We ran PBEsol+D3(BJ) on NaHg3 (Pm-3m) and found that its volume is 21.5 Å³ per atom.
We ran SevenNet-l3i5 (machine-learned potential) on ordered Ge0.75Si0.25O2 (R-3) (biaxially strained by -2.4% in the (0001) plane) and found that its energy relative to the unstrained cell is 17.14 meV/atom and its mean in-plane stress, positive in tension is -13.72 GPa.
When In2AgRbBr8 (P-1) (under an applied pressure of 2 GPa) is calculated with r²SCAN, the theoretical smallest direct gap is 1.349 eV.
Experiment gives WSSe (P3m1) an optical gap of 1.89 eV (film, 1 layer, 4 K, reflectance contrast and photoluminescence). We ran HSE06@PBE on WSSe (Pm) (biaxially strained by -1.2% in the (001) plane) and found that its theoretical band gap is 1.33 eV.